Calculations on L10 FePd (P4/mmm) with r2SCAN yield a cell volume per atom of 13.7 A^3/atom.
With rev-vdW-DF2, we obtain for Rb<sub>6</sub>PtGe<sub>2</sub>O<sub>2</sub>S<sub>6</sub> (P-1) a cell volume per atom of 26.3 A^3/atom.
Calculations on the potassium strontium oxide K<sub>5</sub>Sr<sub>2</sub>O<sub>2</sub> (I-42m) with r2SCAN yield a cell volume per atom of 51.4 A^3/atom.
With HSE06, we obtain for ZnInPS (R3m) a cell volume per atom of 23.1 A^3/atom.
Calculations on the strontium gadolinium titanium oxide SrGd<sub>3</sub>Ti<sub>4</sub>O<sub>12</sub> (Pm) with r2SCAN yield a cell volume per atom of 11.8 A^3/atom.
With r2SCAN+U, we obtain for TbBiV<sub>2</sub>W<sub>2</sub>O<sub>12</sub> (Pc) a cell volume per atom of 12.0 A^3/atom.
With r2SCAN+U, we obtain for the aluminum chromium titanium oxide Al<sub>2</sub>CrTi<sub>2</sub>O<sub>8</sub> (Pc) a cell volume per atom of 9.6 A^3/atom.
Calculations on Sc<sub>4</sub>SbSeBr<sub>4</sub> (P-3m1) with r2SCAN yield a cell volume per atom of 26.4 A^3/atom.
With r2SCANh, we obtain for RbNaAl2(CN2)4 (P21212) a cell volume per atom of 12.0 A^3/atom.
Calculations on the mercury phosphide HgP<sub>2</sub> (Pna2<sub>1</sub>) with r2SCAN+rVV10 yield a cell volume per atom of 22.7 A^3/atom.
Measurements on Cu2ZnSiS4 (Pmn21) find a volume of 18.26 Å³/atom (296 K, diffraction). With HSE06, we obtain for Cu2ZnSiS4 (Pc) a cell volume per atom of 18.4 A^3/atom.
Calculations on ZnInAl<sub>2</sub>As<sub>3</sub>Se (R3m) with HSE06 yield a cell volume per atom of 24.4 A^3/atom.
With r2SCAN, we obtain for Li2PdAu (Fm-3m) a cell volume per atom of 13.6 A^3/atom.
As measured, HgAl2S4 (I-4) has a volume of 22.07 Å³/atom (diffraction). With HSE06, we obtain for spinel HgAl<sub>2</sub>S<sub>4</sub> a cell volume per atom of 19.5 A^3/atom.
Calculations on the silver aluminum oxide Ag<sub>6</sub>Al<sub>7</sub>O<sub>12</sub> (P-31m) with r2SCAN yield a cell volume per atom of 10.7 A^3/atom.
With r2SCAN, we obtain for Hf<sub>3</sub>O<sub>3</sub>N<sub>2</sub> (Cmcm) a cell volume per atom of 13.9 A^3/atom.
Calculations on CaCo2O4 (P21/m) with r2SCAN+rVV10 yield a cell volume per atom of 10.6 A^3/atom.
Experiment gives GeTe (Fm-3m) a volume of 27.27 Å³/atom (diffraction). Calculations on β-GeTe with r2SCAN yield a cell volume per atom of 26.7 A^3/atom.
With r2SCAN, we obtain for the Y-Bi compound YBi (P-6m2) a cell volume per atom of 32.7 A^3/atom.
Calculations on MgSc4N4 (I4/mmm) with r2SCAN yield a cell volume per atom of 12.5 A^3/atom.
With r2SCAN, we obtain for the magnesium hafnium boride Mg<sub>2</sub>HfB<sub>6</sub> (Cmmm) a cell volume per atom of 9.6 A^3/atom.
Calculations on Li<sub>2</sub>Zn<sub>2</sub>InGaP<sub>4</sub> (Pmm2) with HSE06 yield a cell volume per atom of 18.6 A^3/atom.
In the lab, InS (Pnnm) shows a volume of 23.29 Å³/atom (diffraction). Calculations on the indium sulfide InS (P6<sub>3</sub>/mmc) with r2SCAN yield a cell volume per atom of 27.5 A^3/atom.
With HSEsol, we obtain for the lanthanum scandium carbide LaSc<sub>3</sub>C<sub>3</sub> (R3c) a cell volume per atom of 15.0 A^3/atom.
Calculations on the calcium bismuth oxide CaBi<sub>2</sub>O<sub>4</sub> (C2/c) with r2SCAN yield a cell volume per atom of 17.7 A^3/atom.
Calculations on Bi<sub>2</sub>Hg<sub>2</sub>TaO<sub>4</sub>F<sub>4</sub> (P2<sub>1</sub>/c) with r2SCAN+rVV10 yield a cell volume per atom of 15.0 A^3/atom.
With HSE06, we obtain for the scandium aluminum oxide Sc<sub>3</sub>Al<sub>5</sub>O<sub>12</sub> (R3) a cell volume per atom of 9.5 A^3/atom.
When Cu2S (P43212) is measured, the volume is 15.02 Å³/atom (diffraction). Calculations on tetragonal chalcocite (Cu<sub>2</sub>S) with HSE06 yield a cell volume per atom of 15.1 A^3/atom.
With r2SCANh, we obtain for MgCdSb2 (P21/c) a cell volume per atom of 28.8 A^3/atom.
With r2SCAN+U, we obtain for the radium copper oxide RaCu<sub>2</sub>O<sub>4</sub> (Fmmm) a cell volume per atom of 16.6 A^3/atom.
Calculations on Pt<sub>3</sub>Ge<sub>2</sub>Sb (Cmcm) with r2SCAN+rVV10 yield a cell volume per atom of 18.2 A^3/atom.
With r2SCAN, we obtain for InNbO2F (P4/mmm) a cell volume per atom of 14.1 A^3/atom.